Computed values

[r2SCAN+D4] GaGeSe in R-3m: calculated Kane energy at the minimum direct band gap = 0.52 eV
[r2SCAN] YOF in P2_1/m: ΔEf = -4.2 eV atom⁻¹ [observed: YOF (R-3m): formation enthalpy -1235 kJ/mol (powder, 298 K, oxide melt drop solution calorimetry)]
[r2SCAN] MnOsAl4 in P4/mmm: mass density = 7.01 g/cm3, formation energy with respect to competing phases = 49 meV/atom, cohesive energy = 4.69 eV atom⁻¹, electronic DOS g(EF) = 0.18 per eV per atom
[r2SCAN+rVV10] CdAs2 in Aea2: elastic shear modulus = 22 GPa, Young modulus = 58 GPa
[r2SCAN] Be2PH in Cmcm: calculated band gap = 1.9 eV
[Boltzmann equation in r2SCAN] InGa3N4 in P6_3mc, temperature: 300: Tr(κL)/3 (r2SCAN, T = 300 K) = 79.1 W/m-K, lowest directional κL at 300 K (r2SCAN, phonon BTE) = 74.61 W/m-K, max-to-min anisotropy ratio of the phonon thermal conductivity at 300 K from r²SCAN BTE calculations = 1.18, average frequency-normalised phonon linewidth at 300 K (Boltzmann transport, r2SCAN) = 0.26 %, fractional contribution of intermode tunnelling to κph at T = 300 K from the phonon Boltzmann equation in r2SCAN = 0.28 % [observed: In0.25Ga0.75N (alloy, P63mc): thermal conductivity 2.8 W/(m K) (film, 608 nm, 295 K, time-domain thermoreflectance)]
[r2SCAN+U] Nb3VO5 in P-1: mass density = 6.26 g/cm3, formation energy with respect to competing phases = 6 meV/atom
[Meep, on r2SCAN] Ba4Zn3Ga5 in P-6m2: contrast for dense lines and spaces on the mask = 93.7 %, mask ΔBF between two pitches = 14.9 nm